| Crystal | Symmetry | System | Theory | Remark | Result | expt. |
|---|---|---|---|---|---|---|
| Heusler NbCo2Al | - | -0.5% uniaxial strain parallel to [001] | DFT (r2SCAN) | - | density of states within about 0.2 eV of the Fermi level 0.212 states/eV per atom; mean Fermi velocity 4.626 10⁵ m/s; spin polarisation near the Fermi level 99.98 %; largest spin moment on one atom 1.188 μB | unstrained NbCo2Al (Fm-3m): ordered moment = 0.67 μB (for Co) |
| As4 Pt4 Zr3 | I-42m | in the unit cell of Zr3Pt4Sb4 | hybrid DFT (HSE06) | doubtful | hole mass (harmonic mean over directions) 0.281 m_e | - |
| Ag2 Hf1 O6 S1 | Fm-3m | at a pressure of 2.5 GPa | DFT (r2SCAN) | - | volume 10 Å³ per atom | - |
| Al2 Ba2 O9 Sn1 Sr1 | P-3m1 | +0.75% equibiaxial strain in (0001) | DFT (r2SCAN) | - | lattice constant a 5.640 Å; lattice constant c 6.812 Å; density 6.008 g/cm³; mean distance to the nearest neighbour 2.110 Å; shortest distance from O to its first shell of neighbours 1.929 Å; longest distance from O to its first shell of neighbours 2.071 Å | - |
| As1 Ru3 | Pm-3n | - | DFT (r2SCAN) | - | computed band gap 0.0 eV | - |
| Au3 Cu1 | Pmmn | -0.8% equibiaxial strain in (001) | hybrid DFT (HSE06) | - | computed band gap 0.0 eV | unstrained Au3 Cu1 (ordered L1_2, Pm-3m): band gap = 0 eV (metallic, no gap) |
| N1 O2 Sr1 Ta1 | Pmc21 | +2% uniaxial strain parallel to [010] | PET-MAD-S 1.6 (machine-learned potential) | - | energy relative to the unstrained cell 2.541 meV/atom; uniaxial stress, positive in tension 3.008 GPa | - |
| Hg1 S3 Se1 Zn3 | P3m1 | - | WC | - | formation energy -0.6 eV per atom | - |